Simulation summary

When bulk ZnSe (F-43m) is measured, the band gap is 2.67 eV (300 K, direct). We ran HSEsol on the (110) surface of zinc-blende ZnSe (space group F-43m) (17.9 Å film) and found that its theoretical bandgap is 2.63 eV.

We ran LDA on an isolated sheet of tetragonal Ge1 O1 (space group P4/nmm, tetragonal) (3-layer stack) and found that its theoretical bandgap is 1.06 eV.

We ran PBE on tetragonal Co1 Ge2 Pd1 Pt2 Si2 (space group I4mm, tetragonal) and found that its theoretical bandgap is 0.00 eV.

When monoclinic Bi3 Sb1 Se2 Te4 (space group Pm, monoclinic) is calculated with LDA (remark: doubtful: the gap is so narrow that the bands may be crossed or inverted), the theoretical bandgap is 0.10 eV.

We ran HSE06 on rhombohedral As1 Ga2 In2 P3 (space group R3m, rhombohedral) and found that its theoretical bandgap is 0.72 eV.

When orthorhombic B1 C2 P1 (space group P222_1, orthorhombic) is calculated with HSE06@PBE, the theoretical bandgap is 1.57 eV.

We ran optB86b-vdW on trigonal Ge1 Se1 Sn2 Te2(11-20) surface (space group P3m1, trigonal) (4.3 Å thick film) and found that its theoretical bandgap is 0.88 eV.

In the lab, K3Sb (cubic, Fm-3m) shows a band gap of 1.4 eV (p-type photocathode). We ran HSE06@PBE on cubic K3Sb(110) surface (space group Fm-3m, cubic) (5.9 Å thick film) and found that its theoretical bandgap is 0.58 eV.

In the lab, InAs (wurtzite, P63mc) shows a band gap of 0.44 eV (nanostructure, 300 K, polarized photocurrent spectroscopy). When 2H-InAs(10-10) surface (7.5 Å thick film) is calculated with WC, the theoretical bandgap is 0.92 eV.

We ran HSE06 on trigonal In1 N3 Sc2(10-10) surface (space group P-3m1, trigonal) (11.3 Å thick film) and found that its theoretical bandgap is 0.85 eV.

In the lab, bulk Ga0.5In0.5P (CuPt-ordered, R3m) shows a band gap of 1.85 eV (298 K, ordered alloy, smallest gap observed). When CuPt-type InGaP2(11-20) surface (6.0 Å thick film) is calculated with PBEsol, the theoretical bandgap is 0.44 eV.

When CaSnO3 (R-3) is measured, the band gap is 4.4 eV (powder, optical absorption). When ilmenite-type CaSnO3 is calculated with r2SCAN, the theoretical bandgap is 3.75 eV.

We ran AM05 on tetragonal Ba1 Bi1 Nb1 O6 Sr1 (space group I-4, tetragonal) and found that its theoretical bandgap is 2.25 eV.

When an isolated sheet of Ga6 S1 Se2 Te3 is calculated with HSE06, the theoretical bandgap is 2.00 eV.

We ran HSE06 on the (001) surface of anhydrite (CaSO4) (space group Cmcm) (10.5 Å film) and found that its theoretical bandgap is 7.19 eV.

When Cu1 S3 Ta1 (Pnma) is measured, the optical gap is 1.0 eV (roughly, at an unstated temperature, by diffuse reflectance, on a powder). When orthorhombic Cu1 S3 Ta1(001) surface (space group Pnma, orthorhombic) (17.5 Å thick film) is calculated with HSE06, the theoretical bandgap is 1.21 eV.

When monoclinic As3 Cd2 P1 Sn2 (space group C2, monoclinic) is calculated with HSE06, the theoretical bandgap is 0.32 eV.

We ran WC on orthorhombic TiNiSi and found that its theoretical bandgap is 0.00 eV.

In the lab, bulk Al1 N1 (adamantine, P63mc) shows a band gap of 6.2 eV (300 K). When Al1 N1(10-10) surface (10.8 Å thick film) is calculated with PBE, the theoretical bandgap is 2.61 eV.

We ran revPBE on the (100) surface of YAlO3 (space group Pnma) (10.7 Å film) and found that its theoretical bandgap is 3.64 eV.

We ran LDA on a sheet of MnPtSe4 (remark: doubtful: the gap is so narrow that the bands may be crossed or inverted) and found that its theoretical bandgap is 0.11 eV.

When rhombohedral O1 S1 Sr2(11-20) surface (space group R-3m, rhombohedral) (3.9 Å thick film) is calculated with PBE0@PBE, the theoretical bandgap is 3.97 eV.

When the (100) surface of PdZnAl4 (space group I422) (12.4 Å film) is calculated with r2SCAN, the theoretical bandgap is 0.00 eV.

In the lab, bulk Y2O3 (Ia-3) shows a band gap of 5.6 eV (approximate). We ran HSE06@PBE on hexagonal Y2O3(11-20) surface (space group P-3m1, trigonal) (7.3 Å thick film) and found that its theoretical bandgap is 4.21 eV.

We ran HSEsol on hexagonal Al2 C1 O1(11-20) surface (space group P-6m2, hexagonal) (8.6 Å thick film) and found that its theoretical bandgap is 3.24 eV.

When orthorhombic B1 In2 N3 (space group Cmc2_1, orthorhombic) is calculated with mBJ, the theoretical bandgap is 1.85 eV.

When GeSnO4 (space group Cmmm) is calculated with PBEsol, the theoretical bandgap is 0.30 eV.

When monoclinic O5 Ta1 V1(010) surface (space group P2_1/m, monoclinic) (3.7 Å thick film) is calculated with HSEsol, the theoretical bandgap is 3.42 eV.

Experimentally, bulk KBiO3 (phase not stated) has a band gap of 2.04 eV. When the (11-20) surface of KBiO3 (space group R-3c) (12.1 Å film) is calculated with PBE, the theoretical bandgap is 0.00 eV.

We ran PBE on rhombohedral Mg2 S1 Se1(11-20) surface (space group R-3m, rhombohedral) (7.5 Å thick film) and found that its theoretical bandgap is 1.56 eV.

We ran PBEsol on tetragonal Al2 P1 Sb1 (space group P-4m2, tetragonal) and found that its theoretical bandgap is 0.56 eV.

Experiment gives bulk AgInSe2 (chalcopyrite, I-42d) a band gap of 1.24 eV (direct). We ran HSE06 on tetragonal AgInSe2(110) surface (10.9 Å thick film) and found that its theoretical bandgap is 1.77 eV.